First-principles data

- cubic Co₄TiAl₃ (No. 229), using the Co₄Al₃Fe cell parameters: LDA magnetic moment per atom 0.00 μB per atom
- HfZrVSe₆, nanosheet: PBE (remark: doubtful) vacuum work function 5.61 eV
- SnSi5 (Imm2), at 2 GPa: PBEsol volume 21.6 Å³ per atom
- orthorhombic ZrTaSi₂ (No. 47): PBEsol E_f -0.43 eV atom⁻¹
- MnNi (Pm-3m), on the lattice of BeNi: PBEsol magnetic moment per atom 0.45 μB per atom
- rhombohedral cadmium zirconate (No. 161): PBEsol E_f -2.51 eV atom⁻¹
- rhombohedral ScSbSe₂Te (No. 160): PBE+D2 electron effective mass m* 0.54 m0
- monoclinic Fe₂Co₂Pd₃Ni (No. 10), (001) plane strained biaxially by -1.6%: PBE a 4.513 angstrom, unit-cell edge length b 2.602 angstrom, cell parameter along the c axis 8.791 angstrom, density 9.906 g/cm^3, mean nearest-neighbor separation 2.566 angstrom, minimum first-shell coordination distance d_min of Co 2.539 angstrom
- monoclinic indium(III) oxide (No. 12): r2SCAN+D4 (remark: doubtful) hole effective mass (harmonic mean over directions) 3.690 m0
- tetragonal LiInF₂ (No. 123): SevenNet-0 (machine-learned potential) volume 18.3 Å³ per atom
- Ti3WIrCu5 (Amm2), at 8 GPa: r2SCAN+rVV10 density of states within about 0.2 eV of the Fermi energy 0.607 states/eV per atom
- Ni8Ge3Si (Pmm2), -0.75% uniaxial strain along [010]: r2SCAN maximum first-shell bond length around germanium 2.629 angstrom, ⟨ε_⊥⟩ 0.164 %
- tetragonal YMn₂Ge₂C (No. 123): MACE-MPA-0 (machine-learned potential) elastic stiffness constant C44 65.01 GPa
- tetragonal RuPdNi₂Si₈ (No. 123): PBE density 5.246 g/cm^3, mean nearest-neighbor separation 2.388 angstrom, a 5.563 angstrom, cell parameter along the c axis 5.622 angstrom, mean distance d_avg of the 8 nearest atoms from the Pd site 2.486 angstrom
- rhombohedral ordered Si₂.₅Ge₀.₅C₂ (No. 160), P = 7.5 GPa: GFN1-xTB (tight binding) density of states within about 0.2 eV of the Fermi energy 0.170 states/eV per atom
- monoclinic ordered MoSe₀.₇₅Te₁.₂₅ (No. 6), (001) plane strained biaxially by -3%: rev-vdW-DF2 a 5.788 angstrom, unit-cell edge length b 3.343 angstrom, cell parameter along the c axis 13.92 angstrom, density 7.759 g/cm^3, mean nearest-neighbor separation 2.606 angstrom, minimum first-shell coordination distance d_min of Mo 2.527 angstrom
- orthorhombic Mn₃Fe₃Ga₂ (No. 38), (010) plane strained biaxially by -3%: PBEsol (remark: doubtful) density of states within about 0.2 eV of the Fermi energy 0.929 states/eV per atom, strain energy 18.54 meV/atom
- B₂PN, nanosheet, biaxial strain ε_∥ = +3%: PBEsol (remark: without LO-TO splitting) top zone-centre optical mode 1120 cm-1
- MgFeO2 (P4/mmm): LDA magnetic moment per atom 0.65 μB per atom
- rutile-type calcium chloride, P = 1.5 GPa: MACE-MPA-0 (machine-learned potential) volume 28.0 Å³ per atom; vs lab value: CaCl2 (Pnnm) at ambient pressure: volume = 28.09 Å³/atom (diffraction)
- monoclinic carbon dioxide (No. 15): PBEsol+D3 volume 7.5 Å³ per atom; vs lab value: CO2 (Pa-3): volume = 14.82 Å³/atom (150 K, diffraction)
- monoclinic Pb₄SnS₂Te₃ (No. 12), (001) plane strained biaxially by -1%: PET-OMat-S (machine-learned potential) volume 31.2 Å³ per atom
- monoclinic Ge₈Si₇C (No. 8), -1.6% [001] uniaxial strain: LDA density of states within about 0.4 eV of the Fermi energy 0.083 states/eV per atom, strain energy 2.104 meV/atom, uniaxial normal stress (compression negative) -2.111 GPa
- monoclinic ZrGe₂SiO₈ (No. 12): r2SCAN volume 9.7 Å³ per atom
- rock-salt CaTe (Fm-3m): GLLB-SC calculated lowest direct bandgap 4.214 eV
- C49 titanium disilicide (No. 63), (001) plane strained biaxially by +1.5%: PBEsol volume 14.2 Å³ per atom; vs lab value: unstrained TiSi2 (Fddd): volume = 14.14 Å³/atom (diffraction)
- Nb3AsP2 (Cm), Cm order with 42% unlike pairs: PET-OMAD-S (machine-learned potential) bulk elastic modulus 170 GPa
- MgZrH6 (R-3m): PET-OMAD-S (machine-learned potential) lowest zone-center optical phonon frequency (negative if imaginary) 109.5 cm-1
- CuCo7 (Cmm2): EAM (force field) bulk elastic modulus 181 GPa
- H12CuPbN2O6 (P-1): PBEsol+D3 magnetic moment per atom 0.05 μB per atom
- iridarsenite (iridium diarsenide): PET-OMat-S+D3(BJ) (machine-learned potential) E_f -0.48 eV atom⁻¹
- wurtzite cadmium selenide, [112̄0], [11̄00] shear strain component = +1.5%: bond-order (force field) lowest zone-center optical phonon frequency (negative if imaginary) 53.56 cm-1